Computed values

DFT (r2SCAN) gives a Ga substitutional on Al in gamma-TiAl (P4/mmm) (1 in 16) a substitutional energy of -0.16 eV.

PBEsol+DMFT predicts that TiMnTe4 (P-3m1) has a maximum PM-phase persistent d-shell moment of 3.096 μB and a largest instantaneous d-shell magnetic moment of 3.330 μB.

hybrid DFT (HSE06) gives a neutral interstitial H atom in Ge4Si3 (I-4m2) (28-atom cell) a calculated largest eigenvalue gap in the neighborhood of the Fermi level of 0.473 eV and a calculated gap between the highest occupied and lowest unoccupied levels of 0.000 eV.

r²SCAN+D3(BJ) predicts that a vanadium substitutional on Zr (site 1 of 2) in ordered ZrIn0.5Al0.5 (I-4m2) (1 in 18) has a substitutional energy of 1.33 eV.

DFT (r2SCAN) predicts that a P substitutional on Se (next to 1 Cd and 3 Mg) in MgCdZnSe3 (P3m1) (1 in 12) (remark: doubtful: the moment doesn't fit the electron count, so bands are partly filled on this k-mesh) has a net μ_spin per cell of 0.778 μB and a largest local magnetic moment (spin contribution) of 0.290 μB.

TM predicts that the (001) BaAu2SiSe4 surface (I222) (12.4 Å film) (remark: doubtful: it includes the strain energy of another functional's geometry) has a specific surface energy of 0.37 J m-2.

hybrid DFT (HSE06) predicts that Si4CGe3 (Pmm2) has a calculated band-gap energy of 0.00 eV.

r²SCAN+rVV10 predicts that a Cs substitutional on K in KBS2 (R-3c) (1 in 6) has a calculated largest eigenvalue gap in the neighborhood of the Fermi level of 3.106 eV and a calculated gap between the highest occupied and lowest unoccupied levels of 3.106 eV.

DFT (PBEsol) predicts that ordered Sn0.75Si0.25O2 (Immm) has a bulk modulus K of 205 GPa.

r²SCAN+SOC gives hexagonal ZrO a density of electronic states g(E) within roughly 0.4 eV on either side of the Fermi level of 0.054 states/eV per atom.

SevenNet-l3i5+D3(BJ) (machine-learned potential) gives LuScO3 (P6_3/mmc) a volume of 13.0 A^3/atom.

DFT (PBEsol) predicts that a slab model of the (110) surface of Y8RuCu2 (about 10 Å thick (on the ordered crystal's own axes), with La for the outermost Y) has a net spin moment of 0.02 μB per atom.

DFT (r2SCAN) predicts that a neutral Nb-on-Ga antisite in TiNbGaC (P-3m1) (32-atom cell) has an average outward relaxation of the first-neighbor shell around the defect of 0.015 angstrom and a greatest distance moved by any host atom of 0.065 angstrom.

DFT (r2SCAN) gives GdY3Sc4O12 (Pm) a calculated band-gap energy of 4.73 eV.

PET-OMAD-S (machine-learned potential) gives ordered BaSi1.25Ge0.75 (R3) a volume of 25.7 A^3/atom.

PET-OMat-S (machine-learned potential) predicts that the (100) HfTaC2 surface (P4/nmm) (4.8 Å film) has a specific surface energy of 3.31 J m-2.

hybrid DFT (HSE06) gives a Pd substitutional on Sn in černýite (Cu2CdSnS4) (1 in 4) (remark: doubtful: it includes the strain energy of another functional's geometry) a substitutional energy of 2.91 eV.

DFT (PBEsol) predicts that a neutral Sb-on-Bi antisite in Li2BiSbTe4 (P2/m) (32-atom cell, from the pure elements) has a ΔE_f of 0.30 eV.

DFT (PBEsol) gives a neutral K-on-Sr antisite in KSrBrI2 (Cmcm) (30-atom cell) a calculated largest eigenvalue gap in the neighborhood of the Fermi level of 3.630 eV and a calculated gap between the highest occupied and lowest unoccupied levels of 0.000 eV.

DFT (PBEsol) predicts that a Sb substitutional on Ge (site 1 of 5) in VMo3Ge5Si3 (Pm) (1 in 10) has a density of electronic states g(E) within roughly 0.4 eV on either side of the Fermi level of 0.209 states/eV per atom.

DFT (LDA) gives a neutral native Sn interstitial in CaIn2SnTe4 (P2/m) (32-atom cell, from the pure elements) (remark: doubtful: it includes the strain energy of another functional's geometry) a ΔE_f of 0.55 eV.

DFT (r2SCAN) gives a S substitutional on O (site 1 of 3) in MgO (Ibam) (1 in 24) a length of lattice vector a of 6.154 angstrom, a b of 21.60 angstrom, a unit cell dimension c of 4.228 angstrom, an average distance from the dopant site to its 5 nearest neighbors of 2.291 angstrom and a relative variation of the volume per atom of 3.636 %.

optB88-vdW predicts that a neutral Mo-site vacancy in NbWMo2Si8 (I4/mmm) (24-atom cell, from the pure elements) (remark: doubtful: it includes the strain energy of another functional's geometry) has a ΔE_f of 3.72 eV.

DFT (r2SCAN) predicts that the (0001) surface of Au7Ag2 (P-31m) (14.2 Å film) has a specific surface energy of 0.80 J m-2.

DFT (r2SCAN) predicts that the (010) surface of Hf2TiCrC4 (C2/m) (4.7 Å film) (remark: doubtful) has a specific surface energy of 3.46 J m-2.

hybrid DFT (HSE06) gives the (010) ordered AlAs0.4Sb0.6 surface (Cm) (4.2 Å film) a calculated band-gap energy of 2.21 eV.

DFT (PBEsol) gives the (11-20) Co2PdNi surface (P-6m2) (5.1 Å film) a net spin moment of 1.20 μB per atom.

hybrid DFT (HSE06) gives a Li substitutional on Au in CaAuGa6 (P4/mmm) (1 in 4) a density of electronic states g(E) within roughly 0.4 eV on either side of the Fermi level of 0.246 states/eV per atom.

DFT (PBEsol) gives a neutral Ca-on-Al antisite in Ca2RhAl3 (R-3m) (24-atom cell, from the pure elements) a ΔE_f of 1.91 eV.

When LaFeO3 (Pnma) is measured, a = 5.56, b = 7.845, c = 5.544 Å (powder, X-ray diffraction, on the paper's own axes). DFT (r2SCAN) gives orthorhombic LaFeO3 (Pnma) a length of lattice vector a of 5.605 angstrom, a b of 7.882 angstrom and a unit cell dimension c of 5.565 angstrom.

hybrid DFT (HSE06) gives a Pb substitutional on Sn in Ca6Sn2O (Fm-3m) (1 in 8) a calculated largest eigenvalue gap in the neighborhood of the Fermi level of 0.677 eV and a calculated gap between the highest occupied and lowest unoccupied levels of 0.677 eV.

PET-OMat-S (machine-learned potential) gives Co3RuCu2Al6 (I4mm) a polycrystalline shear wave velocity of 3.489 km s⁻¹ and a Debye temperature from elastic constants of 498.7 K.